Calculated properties

| crystal | symmetry | system | functional | calculated largest spacing between adjacent energy levels near the Fermi level [eV] | calculated ε(lowest unoccupied) − ε(highest occupied) [eV] | measured |
|---|---|---|---|---|---|---|
| Cd6S5Se | C222 | P_S center (site 2 of 3), site fraction 1/10 | r2SCAN+D3(BJ) | 1.156 | 0.000 | - |
| Zn2BiVO6 | P-1 | - | HISS | 4.846 | 4.846 | band gap 2.4 eV (powder, diffuse reflectance) |
| ScAuSnS2Se | Cmcm | Cl substituting for Se, 1 in 6 | MS-PBEl | 0.308 | 0.000 | - |
| B-Ta2O5 | C2/c | - | DFT-HSE06 | 4.730 | 4.730 | Ta2O5 (phase not stated): band gap 3.85 eV (crystalline) |